Q: What does HSE06 give for LiAlSe2 (No. 164)?
A: The calculated Eg is 2.6 eV.
In experiments on LiAlSe2 (Pna21), the band gap is 3.6 eV (powder, optical band gap).

Task: estimate the RPA@r2SCAN result for BSeF (P3m1).
Answer: formation energy per atom -1.4 eV atom⁻¹

Q: What does PBEsol give for Zn6SSe2Te3 (No. 156)?
A: The lowest ω_opt(Γ) (< 0 if imaginary) is 27.44 1/cm, the average lattice thermal conductivity at 300 K is 7.256 W/mK, the basal-plane (⊥ c) lattice thermal conductivity at T = 300 K is 8.094 W/mK and the average κL at 300 K (isotopically pure) is 7.503 W/mK.

Q: What does r2SCAN give for BaMgAsBr (No. 129) (-1% (110) biaxial strain)?
A: The lowest ω_opt(Γ) (< 0 if imaginary) is 45.28 1/cm, the average ε∞ is 6.243 and the directionally averaged long-wavelength refractive index is 2.499.

Task: estimate the PET-OMat-S (machine-learned potential) result for B3As2Sb (No. 156) (-1.5% (10-10) biaxial strain).
Answer: E(ε) − E(0) 6.259 meV atom⁻¹ and average of the two in-plane principal stresses (tension taken as positive) -4.449 GPa

Task: estimate the HSE06 result for LiSr2AgO4 (P4/mmm) (+3% uniaxial strain along [001], other dimensions held).
Answer: average nearest-neighbor distance 2.167 Å, smallest first-neighbour distance of lithium 2.040 Å and longest Li bond length in the first coordination shell 2.040 Å

Task: estimate the OFR2 result for Sc2HfAu (P4/mmm).
Answer: formation energy per atom -0.4 eV atom⁻¹

Q: What does HISS give for TaW2Mo (No. 71) (under an applied pressure of 4 GPa)?
A: The density of electronic states g(E) within roughly 0.2 eV on either side of the Fermi level is 0.304 states/eV per atom and the Fermi velocity averaged over the Fermi surface is 8.349 10⁵ m/s.